DFT results

| Compound | Symmetry | System | Functional | Result | lab value |
|---|---|---|---|---|---|
| cubic perovskite PbSnO3 | - | - | PBE | shear modulus (Hill average) 78.89 GPa; Young's modulus (Hill average) 197.6 GPa; elastic constant C11 238.7 GPa; elastic constant C12 80.06 GPa; elastic constant C44 78.62 GPa | - |
| In3As2Sb | I-4m2 | - | PBEsol | shear modulus (Hill average) 24.26 GPa; Young's modulus (Hill average) 62.95 GPa; elastic constant C11 89.41 GPa; elastic constant C12 25.42 GPa; elastic constant C13 41.02 GPa; elastic constant C33 72.56 GPa | - |
| B6 Ca1 | Pm-3m | lattice fixed to that of LaB6 | PET-OMAD-S (machine-learned potential) | shear modulus (Hill average) 65.04 GPa; Young's modulus (Hill average) 166.0 GPa; elastic constant C11 358.2 GPa; elastic constant C12 6.01 GPa; elastic constant C44 28.33 GPa; Poisson's ratio (Hill average) 0.276 | unstrained B6 Ca1 (Pm-3m): Young's modulus = 451 GPa (298 K) |
| ScInSe3 | Cm | - | MACE-MPA-0 (machine-learned potential) | shear modulus (Hill average) 14.57 GPa; Young's modulus (Hill average) 37.21 GPa; Poisson's ratio (Hill average) 0.277; longitudinal speed of sound in a polycrystal 3.042 km/s; transverse speed of sound in a polycrystal 1.691 km/s; elastic Debye temperature 189.6 K | - |
| Ga1 N2 Y1 | P3m1 | - | PET-OMAD-S (machine-learned potential) | shear modulus (Hill average) 23.67 GPa; Young's modulus (Hill average) 66.87 GPa; elastic constant C11 182.5 GPa; elastic constant C12 90.09 GPa; elastic constant C13 101.5 GPa; elastic constant C33 197.1 GPa | - |
| La2CoTiS6 | P4/mmm | - | MACE-MPA-0 (machine-learned potential) | shear modulus (Hill average) 26.36 GPa; Young's modulus (Hill average) 71.47 GPa; elastic constant C11 122.3 GPa; elastic constant C12 78.05 GPa; elastic constant C13 52.12 GPa; elastic constant C33 133.6 GPa | - |
| Pb2MgSe3 | P-3m1 | - | PBE | shear modulus (Hill average) 26.11 GPa; Young's modulus (Hill average) 66.92 GPa; elastic constant C11 79.49 GPa; elastic constant C12 33.83 GPa; elastic constant C13 37.62 GPa | - |
| zinc blende ZnO | - | - | PET-OMat-S (machine-learned potential) | shear modulus (Hill average) 41.16 GPa; Young's modulus (Hill average) 111.5 GPa; elastic constant C11 156.7 GPa; elastic constant C12 113.7 GPa; elastic constant C44 63.46 GPa; Poisson's ratio (Hill average) 0.355 | ZnO (P63mc): shear modulus = 47 GPa; ZnO (hexagonal, P63mc): Young's modulus = 122 GPa (293 K, polycrystal average from single-crystal data); ZnO (wurtzite, P63mc): Poisson's ratio = 0.35 (Voigt average from measured single-crystal stiffnesses) |
| ordered Ta0.5Nb0.5C | P-6 | - | PET-OMat-S (machine-learned potential) | shear modulus (Hill average) 116.6 GPa; Young's modulus (Hill average) 302.1 GPa; elastic constant C11 370.6 GPa; elastic constant C12 192.5 GPa; elastic constant C13 134.0 GPa; elastic constant C33 574.3 GPa | - |
| Al5 B2 P7 | R3m | - | PET-OMAD-S (machine-learned potential) | shear modulus (Hill average) 48.87 GPa; Young's modulus (Hill average) 125.1 GPa; elastic constant C11 154.6 GPa; elastic constant C12 58.68 GPa; elastic constant C13 55.33 GPa; elastic constant C33 210.1 GPa | - |
| ordered Ba0.5Ca0.5TiO3 | Fm-3m | - | PBEsol | shear modulus (Hill average) 115.1 GPa; Young's modulus (Hill average) 285.6 GPa; elastic constant C11 336.3 GPa; elastic constant C12 107.7 GPa; elastic constant C44 115.6 GPa | - |
| Cd2HgS2Te | P3m1 | - | PBEsol | shear modulus (Hill average) 14.70 GPa; Young's modulus (Hill average) 40.35 GPa; elastic constant C11 76.80 GPa; elastic constant C12 42.31 GPa; elastic constant C13 37.56 GPa; elastic constant C33 84.96 GPa | - |
| Cd2SeSO8 | Amm2 | - | MACE-MPA-0 (machine-learned potential) | shear modulus (Hill average) 22.52 GPa; Young's modulus (Hill average) 58.89 GPa; Poisson's ratio (Hill average) 0.308; longitudinal speed of sound in a polycrystal 4.294 km/s; transverse speed of sound in a polycrystal 2.264 km/s; elastic Debye temperature 308.3 K | - |
| HfSiO4 | F-43m | - | PET-MAD-S 1.6+D3(BJ) (machine-learned potential) | shear modulus (Hill average) 20.11 GPa; Young's modulus (Hill average) 56.84 GPa; elastic constant C11 126.8 GPa; elastic constant C12 100.9 GPa; elastic constant C44 26.98 GPa | HfSiO4 (I41/amd): Young's modulus = 297 GPa (powder, nanoindentation) |
| ordered Sn0.25Si0.75O2 | C2 | - | rigid-ion Morse (force field) | shear modulus (Hill average) 21.68 GPa; Young's modulus (Hill average) 37.71 GPa | - |
| ordered Sc0.4In0.4Al0.2N | R3m | - | PET-OMat-S+D3(BJ) (machine-learned potential) | shear modulus (Hill average) 122.6 GPa; Young's modulus (Hill average) 304.2 GPa; elastic constant C11 373.4 GPa; elastic constant C12 125.3 GPa; elastic constant C13 90.78 GPa; elastic constant C33 400.3 GPa | - |